Simulation summary

At the vdW-DF2 level, orthorhombic LaGaO3 shows a lattice constant a of 5.713 Å, a lattice constant b of 8.038 Å and a lattice constant c of 5.668 Å. In experiments on it, a = 5.486, b = 7.764, c = 5.514 Å (diffraction, on the paper's own axes).
At the MS2 level, monoclinic Li2ZrO3 [C2/c] shows a formation energy of -2.81 eV/atom. Measurements on it find a formation enthalpy of -1760.2 kJ/mol (298.15 K).
According to vdW-DF2, Cu2MnAl Heusler alloy [Fm-3m] has a spin moment of Mn of 3.43 μB. Experiment gives it an ordered moment of 4 μB (Heusler, for Mn).
According to revTPSS, Zr2Ga [I4/mcm] has a volume of 19.9 Å³/atom. In experiments on Zr2Ga (I4/mcm), the volume is 20.39 Å³/atom (diffraction).
According to PBE+D3, chalcopyrite CuGaTe2 [I-42d] has an isotropic shear modulus of 25.5 GPa, an isotropic Young's modulus of 66.3 GPa, an isotropic Poisson's ratio of 0.298, an elastic constant C11 of 76.4 GPa, an elastic constant C12 of 44.3 GPa and an elastic constant C13 of 43.9 GPa. Experiment gives it a Young's modulus of 60.4 GPa (chalcopyrite, ultrasound).
At the LC-ωPBE level, CsCuS6 [P-1] (on the r2SCAN+rVV10 structure) shows a theoretical least direct gap of 6.99 eV. Experimentally, CsCuS6 (P-1) has a band gap of 2.2 eV.
At the GGA-PBE level, TlBiS2 [R-3m] shows a volume of 27.9 Å³/atom. When TlBiS2 (R-3m) is measured, the volume is 26.59 Å³/atom (295 K, diffraction).
At the optB88-vdW level, La3Te4 [I-43d] shows a longitudinal speed of sound of 3.56 km/s, a transverse speed of sound of 1.89 km/s and a Debye temperature of 196 K. In the lab, it shows a Debye temperature of 205 K (calorimetric, low-temperature heat capacity).
At the GGA-PBE level, Fe2Ge3 [P-4c2] shows a volume of 13.8 Å³/atom.
At the G0W0 from PBE level, wolframite-type InTaO4 (on the r2SCAN structure) shows a theoretical least direct gap of 5.62 eV.
According to revPBE, gray tin (Sn) has an isotropic shear modulus of 20.3 GPa, an isotropic Young's modulus of 50.4 GPa, an isotropic Poisson's ratio of 0.246, an elastic constant C11 of 52.2 GPa, an elastic constant C12 of 23.5 GPa and an elastic constant C13 of 23.5 GPa. Experiment gives it a C11 of 69 GPa (cubic, single crystal) and a C12 of 29 GPa (diamond). Experiment gives Sn (I41/amd) a shear modulus of 21 GPa (polycrystal, rolled) and a Poisson's ratio of 0.36. Experiment gives Sn (body-centred tetragonal, I41/amd) a Young's modulus of 55 GPa.
According to RPBE, Ni2TaAl [Fm-3m] has a formation energy of -0.45 eV/atom.